Calculated properties

trigonal Bi2Ge2Te2Se3 (#164) by vdW-DF3-opt2 → V/N 28.0 Å3/atom
chalcocyanite (CuSO4) by r2SCAN+U → V/N 11.3 Å3/atom [experimental value: volume 11.27 Å³/atom (100 K, diffraction)]